{"formula": "ordered K₀.₅Na₀.₅LaVO₄", "sg": "P4mm, tetragonal", "case": "helium interstitial defect (Heᵢ)", "xc": "SCAN", "change of the cell's net moment with one He atom added [μB]": 0.00}
{"formula": "ordered W₀.₅Mo₀.₅S₂", "sg": "Pnma, orthorhombic", "xc": "rev-vdW-DF2", "energy of formation [eV per atom]": -0.9}
{"formula": "Mg₄Rh₇As₆", "sg": "Im3̄m, cubic", "case": "helium interstitial defect (Heᵢ)", "xc": "DFT-r2SCAN", "change of the cell's net moment with one He atom added [μB]": 0.00}
{"formula": "ZnIn₁₀Al₈SiP₂₀", "sg": "P1, triclinic", "xc": "DFT-HSE06", "theoretical band gap [eV]": 2.2}
{"formula": "ordered InAs₀.₆P₀.₄", "sg": "Imm2, orthorhombic", "xc": "DFT-r2SCAN", "energy of formation [eV per atom]": -0.4}
{"formula": "CuAsTe (100) surface", "sg": "Pnma, orthorhombic", "xc": "RPBE", "adsorption energy of O by RPBE [eV]": 1.53}
{"formula": "alpha-Co", "sg": "P6₃/mmc, hexagonal", "xc": "DFT-r2SCAN", "largest atomic moment [μB]": 1.89, "magnetisation [T]": 1.92, "size of the spin polarisation at Fermi level [%]": 68, "lead of parallel spins over the best other order [meV per magnetic atom]": 141, "experiment": "ordered moment 1.71 μB (powder, for Co), saturation magnetisation 1.759 T (hexagonal)"}
{"formula": "WIr₂", "sg": "Cmcm, orthorhombic", "xc": "DFT-r2SCAN", "density [g/cm³]": 21.50, "energy above competing phases [meV/atom]": 60, "cohesive energy [eV/atom]": 7.71, "states at Fermi level [per eV per atom]": 0.54}